Compound; Symmetry; Method; V/N [Å^3/atom]; observed
CsSm2CuSe4; Cmcm; DFT (r2SCAN); 28.5; volume = 27.88 Å³/atom (diffraction)
ordered Zr0.5Ti0.5O2; I41/a; DFT (r2SCAN); 10.8; -
Sr3Si2O7; I4/mmm; DFT (r2SCAN); 11.1; -
LiOsF6; R-3; DFT (r2SCAN); 12.5; -